PET-OMAD-S (machine-learned potential) gives the (112̄0) surface plane of MgBC (P6̄m2, No. 187) (7.1 Å film) a specific surface energy of 1.69 J m-2.
DFT (PBE) gives a neutral Nb-on-Ta antisite in K2TaNbO6 (P4/mmm) (40-atom cell) a theoretical largest energy gap near the Fermi level of 1.619 eV and a theoretical highest occupied to lowest unoccupied eigenvalue gap of 1.619 eV. When undoped KTa0.5Nb0.5O3 (alloy) is measured, the band gap is 3.6 eV.
DFT (PBE) gives YLaB₄C₄ (P4/m, No. 83) a near-Fermi-level density of states (DOS, window half-width ≈ 0.4 eV) of 0.189 states/eV per atom, a Voigt–Reuss–Hill shear modulus of 113.6 GPa, a polycrystalline Young's modulus (Hill) of 277.9 GPa, a highest Γ-point phonon frequency of the simulation cell of 1298 cm⁻¹, a Voigt-Reuss-Hill Poisson ratio ν_VRH of 0.223 and a polycrystalline P-wave velocity of 8.137 km s⁻¹.
DFT (PBE) gives the Au_Ni defect in orthorhombic NiSi (Pnma, No. 62) (12.5% Au) a unit-cell edge length a of 5.258 Å, a unit-cell parameter b of 3.416 Å, a cell parameter along the c axis of 5.720 Å, an average distance from the dopant site to its 10 nearest neighbors of 2.620 Å and a relative change in volume per atom of 5.065 %.
DFT (PBE) predicts that the (100) surface plane of GaCa (Cmcm, No. 63) (7.9 Å film) (remark: doubtful: it includes the strain energy of another functional's geometry) has a specific surface energy of 0.72 J m-2.
DFT (PBE) gives the (110) surface plane of AlZnPdSc (F4̄3m, No. 216) (4.5 Å film) a specific surface energy of 1.16 J m-2.
hybrid DFT (HSE06) predicts that ordered K₀.₅Na₀.₅TaO₃ (P4/mmm, No. 123) has a theoretical largest energy gap near the Fermi level of 3.661 eV and a theoretical highest occupied to lowest unoccupied eigenvalue gap of 3.661 eV.
MACE-MPA-0+D3(BJ) (machine-learned potential) gives ordered Mg₀.₃₇₅Cd₀.₁₂₅Zn₀.₅O (P3m1, No. 156) a bulk modulus K of 125 GPa.
DFT (PBE) gives the In_Ta defect in TaSiC₂ (P6₃mc, No. 186) (1 in 8) a unit-cell edge length a of 3.216 Å, a cell parameter along the c axis of 11.20 Å, an average distance from the dopant site to its 4 nearest neighbors of 2.209 Å and a relative change in volume per atom of 0.888 %.
DFT (PBE) gives the (100) surface plane of NbP (I4₁md, No. 109) (5.0 Å film) a vacuum work function of 4.47 eV.
HSE06@PBE gives the (110) surface of zinc-blende InP (F-43m) (8.4 Å film) an ionization potential (IP) of 5.63 eV. In the lab, the (110) surface of InP (F-43m) shows an ionisation energy of 5.85 eV ((110) face, photoemission).
DFT (LDA) gives the v_Ge× defect (next to 3 Te and 1 Ti) in ordered Hf₀.₅Ti₀.₅GeTe₄ (Cm, No. 8) (36-atom cell) a total spin moment ms of the cell of 0.056 Bohr magnetons and a maximum local spin moment of 0.010 Bohr magnetons.
DFT (PBEsol) gives the Oᵢ× defect in TaSiAs (P4/nmm, No. 129) (24-atom cell) a max. displacement of host atoms of 0.390 Å.
r2SCAN0 gives BaGeO3 (P212121) a theoretical Eg of 6.57 eV.
PET-MAD-S 1.6 (machine-learned potential) gives ordered LuScAs₀.₅P₁.₅ (I4/mmm, No. 139) a bulk modulus K of 94 GPa.
r2SCAN+D3(BJ) predicts that ordered HfSnS₁.₅Se₂.₅ (Cm, No. 8) has a CBM effective mass of 0.76 m_0.
RPBE gives a (311)-oriented slab of Rh (about 11 Å thick, with Pt for the outermost Rh) a near-Fermi-level density of states (DOS, window half-width ≈ 0.2 eV) of 1.373 states/eV per atom.
DFT (PBE) predicts that the (101̄0) surface plane of NbTa₂C₃ (P3̄m1, No. 164) (10.8 Å film) has a vacuum work function of 4.28 eV.
revPBE gives the Au_Pd defect in C11b Pd₂Hf (1 in 18) (remark: doubtful: it includes the strain energy of another functional's geometry) a substitutional energy of 0.03 eV.
rev-vdW-DF2 predicts that a two-dimensional crystal of BiSnSbTe₄ (R3m, No. 160) (1 layer) has a theoretical Eg of 0.70 eV.
DFT (r2SCAN) gives AuPS₄ (I4̄, No. 82) (remark: doubtful: so small a gap may close between the k-points) a theoretical Eg of 0.04 eV.
WC gives the (112̄0) surface plane of CuPt-ordered InSb₀.₅As₀.₅ (8.9 Å film) an E_vac − E_CBM of 3.90 eV.
DFT (PBEsol) predicts that C substituting for N in Ge3N4 (I-43d) (1 in 16) has a total spin moment ms of the cell of 1 Bohr magnetons and a maximum local spin moment of 0.406 Bohr magnetons.
DFT (PBE) predicts that the (112̄0) surface plane of HfSiC₂ (R3m, No. 160) (5.0 Å film) has a mean nearest-neighbor separation of 1.934 Å, a slab thickness between the outermost nuclei of 3.568 Å and a minimum atomic pair distance r_min of 1.815 Å.
HSE06@PBE predicts that ordered PbS₀.₈Te₀.₂ (I4/m, No. 87) has a theoretical smallest direct gap of 0.547 eV.
DFT (PBE) predicts that ScInAl2O6 (R3) has a theoretical largest energy gap near the Fermi level of 3.770 eV and a theoretical highest occupied to lowest unoccupied eigenvalue gap of 3.770 eV.
PBE+D3 gives the Ge_In defect in InCuS₂ (P6₃/mmc, No. 194) (1 in 8) (remark: doubtful: it includes the strain energy of another functional's geometry) a substitutional energy of 1.16 eV.
DFT (PBE) gives the Co_Cu defect (site 2 of 2) in VCu₂KSe₄ (Ama2, No. 40) (25% Co) a total spin moment ms of the cell of 2 Bohr magnetons and a maximum local spin moment of 1.657 Bohr magnetons.
DFT (PBEsol) predicts that the (110) surface plane of zincblende GaSb (13.0 Å film) has an E_vac − E_CBM of 4.10 eV. Experiment gives it an electron affinity of 4.06 eV (single crystal, (110) face, photoelectric threshold minus gap).
DFT (r2SCAN) gives Bi substituting for Hg (site 1 of 3) in Cd3Hg3STe5 (Cm) (1 in 9) (remark: doubtful: it includes the strain energy of another functional's geometry) a substitutional energy of 0.79 eV.
DFT (PBE) gives Ag₇Au (Pmm2, No. 25) a near-Fermi-level density of states (DOS, window half-width ≈ 0.4 eV) of 0.275 states/eV per atom.
DFT (PBE) gives the (100) surface plane of ordered Ga₀.₂Al₀.₈As (Imm2, No. 44) (8.0 Å film) (remark: doubtful: it includes the strain energy of another functional's geometry) a specific surface energy of 0.68 J m-2.